Calculated properties

crystal  symmetry  system  method  remark  result  expt.
La3LuSe6  Pnnm  -  revPBE  -  formation energy from the elements -1.94 eV/atom  -
YAu2  I4/mmm  -  r2SCAN+D3  -  V/N 20.5 Å3/atom  -
MgCu2 Laves phase  -  -  rev-vdW-DF2  -  length of lattice vector a 7.011 angstrom  a = 7.04 Å (Cu2Mg type (C15))
RbBa2P5O15  Pc  -  GGA-PBE  -  formation energy from the elements -2.46 eV/atom  -
α-CsCl  -  -  r2SCAN+rVV10  of the electrons alone, at long wavelengths  optical refractive index 1.67; birefringence Δn 0.000  refractive index = 1.64 (at 589.3 nm)
KCN  Pmmn  -  GGA-PBE  -  length of lattice vector a 4.254 angstrom; b-axis lattice constant 6.235 angstrom; cell parameter along the c axis 5.339 angstrom  a = 4.187 Å (45 K, time-of-flight neutron powder diffraction, on the paper's own axes)
spinel CdCr2O4  -  -  optB86b-vdW  without LO-TO splitting  maximum zone-center phonon frequency (no LO-TO splitting) 657 1/cm  highest zone-centre phonon = 647 cm⁻¹ (cubic spinel, single crystal, 290 K, Raman scattering)
LaCuOTe  P4/nmm  on the r2SCAN structure  r2SCANh  -  calculated minimum direct band gap 2.15 eV  band gap = 2.31 eV (293 K, optical absorption edge)